{"compound": "CaPd2InGa", "system": "(100) film, about 9 Å thick (on the ordered crystal's own axes), with Si for the outermost Ga", "method": "HSE12", "E_vac − EF [eV]": 3.83}
{"compound": "orthorhombic copper metagermanate", "space_group": "Pmma, no. 51", "system": "Se-on-Ge substitution (Se_Ge), 25% Se", "method": "Hartree-Fock", "remark": "not the ground state", "calculated maximum gap around the Fermi energy [eV]": 12.14, "calculated occupied-unoccupied gap [eV]": 12.14, "lab value": "undoped CuGeO3 (Pmma): optical gap = 3.5 eV (roughly, at an unstated temperature, from the absorption edge)"}
{"compound": "Ti2VSi2Ge", "space_group": "Cmmm", "system": "(010) surface, 4.3 Å film", "method": "r2SCAN", "E_vac − EF [eV]": 3.75}
{"compound": "GaRh2V", "space_group": "P4/mmm, no. 123", "system": "(110) slab, 3.9 Å film", "method": "r2SCAN", "electronic DOS in a window of about ±0.2 eV centered on the Fermi energy [states/eV per atom]": 1.097}
{"compound": "Nb2PtSi2", "space_group": "C2/m, no. 12", "system": "neutral O in an interstitial position (O_i), 30-atom cell, from the pure elements", "method": "MACE-MPA-0 (machine-learned potential)", "energy of formation [eV]": -1.41}
{"compound": "SrGeV2O8", "space_group": "C2/m", "method": "PET-OMat-S (machine-learned potential)", "GH [GPa]": 34.67, "Young's modulus (Voigt–Reuss–Hill average) [GPa]": 87.36, "ν_VRH": 0.260, "longitudinal sound speed in the polycrystalline material [km s⁻¹]": 5.371, "transverse acoustic velocity vT in polycrystalline form [km s⁻¹]": 3.059, "elastic Debye temperature θD [K]": 414.4}
{"compound": "kagome metal potassium vanadium antimonide", "system": "Si-on-Sb substitution (Si_Sb) (3-fold site), 1 in 15", "method": "PET-OMAD-S (machine-learned potential)", "substitution energy [eV]": 0.33}
{"compound": "Br4Na2Sn", "space_group": "Cmmm, no. 65", "system": "neutral vacancy on the Br sublattice (V_Br) (4-fold site), 28-atom cell, from the pure elements", "method": "optB86b-vdW", "remark": "doubtful: it includes the strain energy of another functional's geometry", "energy of formation [eV]": 3.21}
{"compound": "Cl6GeLi2Pb", "space_group": "R3, no. 146", "method": "r2SCAN", "remark": "doubtful", "average electron effective mass [m_0]": 1.28}
{"compound": "AuMg5Zn2", "space_group": "Fmmm, no. 69", "system": "neutral Au interstitial (Au_i), 32-atom cell, from the pure elements", "method": "r2SCAN", "energy of formation [eV]": 0.07}
{"compound": "CoO6PtSr2", "system": "slab model of the (100) surface, about 8 Å thick, with S for the outermost O", "method": "HSE06", "remark": "doubtful", "electron affinity χ [eV]": 6.18}
{"compound": "F8Ge2Zr", "space_group": "C2/m, no. 12", "system": "freestanding sheet, 3 layers", "method": "HSE06", "ionization potential [eV]": 7.81}